Computed values

According to r2SCAN meta-GGA, the point defect Mo<sub>Cu</sub> in CuSiO<sub>3</sub> (Pmma) (substituted fraction x = 1/6) (remark: not the ground state) has a M<sub>tot</sub> per cell of 7.012 μ_B.
At the r2SCAN meta-GGA level, a (0001)-oriented surface of BeO (P6<sub>3</sub>/m) (t<sub>film</sub> = 8.3 Å) shows an E<sub>vac</sub> − E<sub>CBM</sub> of 1.16 eV. In the lab, BeO (P63mc) shows an electron affinity of 1.5 eV.
At the GW (G₀W₀@HSE06) level, the point defect Se<sub>Sn</sub> in ilmenite-type SnCaO<sub>3</sub> (substituted fraction x = 1/6) shows a computed maximum bandgap in the neighbourhood of the Fermi energy of 4.363 eV and a computed highest occupied to lowest unoccupied eigenvalue gap of 4.363 eV. Experiment gives undoped SnCaO3 (R-3) a band gap of 4.4 eV (powder, optical absorption).
According to HSE06 hybrid DFT, a (0 1 0)-oriented surface of TiZnO<sub>3</sub> (P-1) (t<sub>film</sub> = 9.7 Å) has a computed direct gap E<sub>g</sub>,dir of 5.142 eV. Experiment gives bulk TiZnO3 (R-3) a band gap of 3.1 eV.